Calculated properties

Ba2ZrRuO6 in #123; AM05 (remark: not the ground state; doubtful); highest spin magnetic moment among all atomic sites: 0.001 Bohr magnetons
La2FeScO6 in #148, +3% [0001] uniaxial strain, lateral dimensions fixed; GGA-PBE (remark: doubtful: the cells may be in different spin or electronic states, so their differences needn't come from the stated change); magnetic moment per atom: 0.3 μB per atom
Ga3AlP4 in #156, under uniaxial strain of +2% in the [0001] direction; LDA; CBM effective mass: 0.28 m_0
W3NbS4Te4 in #6; PBE+D3(BJ); cell volume per atom: 22 A^3/atom
BaSrZrTiO6 in #47, 8 GPa; GGA-PBE; a-axis lattice constant: 4.056 angstrom; unit-cell edge length b: 5.689 angstrom; lattice parameter c: 5.697 angstrom; crystallographic density Dx: 5.811 g/cc; average nearest-neighbour interatomic distance: 2.151 angstrom; minimum first-shell distance around Ti: 1.950 angstrom
GST-225 (Ge2Sb2Te5) in #8, under uniaxial strain of +3% in the [001] direction; GGA-PBE; longest Ge–neighbour distance in the first coordination sphere: 3.470 angstrom; average lateral strain: -0.492 %
Cd5Zn2SSe6 in #160, (10-10) biaxial strain, ε = +1.5%; GGA-PBEsol; orientationally averaged effective hole mass (harmonic average): 0.181 m_0; E_strain: 2.983 meV per atom; average of the two in-plane principal stresses (tension taken as positive): 1.224 GPa
Li2PtF6 in P42/mnm; PET-OMAD-S (machine-learned potential); cell volume per atom: 11 A^3/atom; vs lab value: volume 10.93 Å³/atom (150 K, diffraction)
Fe2RuGa in Fm-3m; AM05; magnetic moment per atom: 1.4 μB per atom
Mg5ZnO6 in #65, 4 GPa; SevenNet-0 (machine-learned potential); cell volume per atom: 9 A^3/atom
cubic SrTiO3 in Pm-3m; CHGNet 0.3.0 (machine-learned potential) (remark: without LO-TO splitting); top zone-centre optical mode: 481 cm⁻¹; vs lab value: highest zone-centre phonon 546 cm⁻¹ (cubic perovskite, earlier experimental reports)
copper(I) oxide (Cu2O) in #224, under uniaxial strain of -1% in the [110] direction; GGA-PBEsol; CBM effective mass: 0.94 m_0; vs lab value: unstrained Cu2O (cuprite, Pn-3m): electron mass 0.98 m_e (cyclotron resonance)
SnGeCO in #160; MACE-MPA-0 (machine-learned potential); formation enthalpy: 0.0 eV/atom
NaGa4 in #139, -3.6% biaxial strain in (001), no Poisson relaxation; MACE-MPA-0 (machine-learned potential) (remark: without LO-TO splitting); top zone-centre optical mode: 245 cm⁻¹
PdNiSi2 in Pmn21, +0.5% biaxial strain in the (100) plane; GGA-PBE; cell volume per atom: 14 A^3/atom
zinc-blende gallium(III) nitride in #216, under uniaxial strain of +0.5% in the [111] direction; MACE-MPA-0 (machine-learned potential); lowest zone-center optical phonon frequency (negative if imaginary): 493.4 cm⁻¹
CdZnTe2 in #160; vdW-DF-C09; lowest zone-center optical phonon frequency (negative if imaginary): 32.75 cm⁻¹
tetragonal PbTiO3 in P4mm; AM05; cell volume per atom: 13 A^3/atom; vs lab value: volume 12.68 Å³/atom (298 K, diffraction)
bcc elemental silver; LDA; density of states at the Fermi energy: 0.276 states/eV per atom; average Fermi velocity: 14.01 10⁵ m/s; elastic stiffness coefficient c11: 127.5 GPa; elastic stiffness coefficient c12: 139.9 GPa; elastic stiffness coefficient c44: 75.82 GPa
SnGe5Si2 in #156, P3m1-ordered, unlike-pair fraction 30%; r²SCAN; formation enthalpy: 0.1 eV/atom
ScGaNb2O8 in C222; HSE06; calculated E_gap: 3.3 eV
zinc-blende GaP in F-43m; GGA-PBE; calculated direct band gap: 1.489 eV; vs lab value: smallest direct gap 2.76 eV (300 K)
GaAlNP in #25; RPBE (remark: doubtful); near-Fermi-level density of states (DOS, window half-width ≈ 0.2 eV): 0.033 states/eV per atom
Li2Ag2SeTe in #99; LDA; calculated direct band gap: 0.215 eV